First-principles data

| Compound | Symmetry | System | observed | Functional | Result |
|---|---|---|---|---|---|
| SeOI2 | Pmmn | - | - | LDA | mean atomic volume 27.2 Å^3/atom |
| CdSn2S3 | I4/mmm | - | - | HSE06 | density of states N(E) averaged over approximately E_F ± 0.2 eV 0.024 states/eV per atom |
| Y3Cu4Al2 | C2/m | - | - | PET-OMat-S (machine-learned potential) | ΔH_f -0.36 eV/atom |
| Ag2CdGeS4 | I-42m | - | Ag2CdGeS4 (Pna21): band gap = 2.32 eV (UV/vis/NIR diffuse reflectance) | HSE06 | calculated energy gap 1.71 eV |
| Sr4IrAg3 | R-3m | - | - | HISS | density of states N(E) averaged over approximately E_F ± 0.2 eV 0.433 states/eV per atom |
| CdTiSi2O7 | C2 | using the CdZrSi2O7 cell parameters | - | v2-sregTM | calculated energy gap 2.72 eV |
| Mo2IrCu2Pt3 | Pmm2 | - | - | r2SCAN | Debye temperature (elastic) 313.2 K |
| ordered Si0.3Ge0.7 | I-4m2 | - | - | PET-OMat-S (machine-learned potential) | isotropic shear modulus μ (Hill approximation) 47.50 GPa; E_VRH 114.6 GPa; C11 136.6 GPa; C12 18.25 GPa; C13 41.43 GPa; C33 109.3 GPa |